La$_2$(SeO$_4$)$_3$ in R-3c by r2SCAN => calculated minimum direct band gap 5.25 eV
C$_6$H$_{10}$O$_5$ in C2 by HSE06 => calculated minimum direct band gap 5.99 eV, calculated energy gap including spin-orbit interaction 5.99 eV
RbPdH in Cmcm by r2SCAN => calculated minimum direct band gap 1.07 eV
GeP in R3m by HSE06 => calculated minimum direct band gap 1.73 eV, calculated energy gap including spin-orbit interaction 0.43 eV, calculated minimum direct band gap with spin-orbit coupling 1.73 eV [measured: GeP (C2/m): band gap = 0.9 eV]
AgIn$_5$Se$_8$ in C2 by HSE06 => calculated minimum direct band gap 1.07 eV, calculated energy gap including spin-orbit interaction 1.04 eV [measured: AgIn5Se8 (P-42m): band gap = 1.1 eV (polycrystal, UV-vis absorption edge)]
KSrF3 in Pnma by HSE06 => calculated minimum direct band gap 8.47 eV, calculated energy gap including spin-orbit interaction 8.45 eV
C$_{17}$H$_{16}$O$_3$ in P2$_1$ by HSE06 => calculated minimum direct band gap 3.15 eV, calculated energy gap including spin-orbit interaction 3.09 eV
CsRb$_2$OsCl$_8$ in P2/m by HSE06 => calculated minimum direct band gap 0.61 eV